Calculated properties

Compound, Space group, System, Theory, Remark, Result, experiment
rhombohedral MnSe (manganese(II) selenide), R-3m, -, HSE06 hybrid DFT, -, mean atomic volume 20.3 Å^3/atom, MnSe (P63mc): volume = 24.70 Å³/atom (diffraction)
MnRu2Al, R-3m, -, AM05, -, electronic DOS in a window of about ±0.4 eV centered on the Fermi energy 0.514 states/eV per atom; maximum atom-resolved spin moment 2.522 Bohr magnetons, -
MgPSe3, R-3, -, MACE-MPA-0+D3(BJ) (machine-learned potential), -, mean atomic volume 23.9 Å^3/atom, volume = 23.91 Å³/atom (diffraction)
Sc3Ni2Pt, P-3m1, -, PET-OMAD-S (machine-learned potential), -, mean atomic volume 16.0 Å^3/atom, -
Ti3P, Pm-3n, -, optB88-vdW, -, mean atomic volume 14.8 Å^3/atom, -
orthorhombic Sn6PtPdSr2, Amm2, -, HSE06 hybrid DFT, -, computed energy gap 0.00 eV, -
rhombohedral TiSTe, R-3m, -, r2SCAN+D3(BJ), -, a-axis lattice constant 3.580 angstrom; c-axis lattice parameter 38.08 angstrom; crystallographic density D_x 4.893 g/cm^3; mean nearest-neighbour (NN) spacing 2.526 angstrom, -
cubic WPbO3, Pm-3m, -, AM05, -, mean atomic volume 12.6 Å^3/atom, -
monoclinic Zr2HfSeS5, Cm, -, r2SCAN+D3(BJ), -, formation energy from the elements -1.83 eV/atom, -
monoclinic CdCa2IBr5, Cm, "+2.4% strain along the [010] axis, no transverse cell relaxation", rVV10, without LO-TO splitting, top zone-centre optical mode 222 cm⁻¹, -
cubic In2FeMn, Fm-3m, -, WC, -, net magnetic moment μ 1.35 μB per atom, -
CsNO3, Pmmn, +1% biaxial strain in the (100) plane, r2SCAN0, -, computed energy gap 6.34 eV, -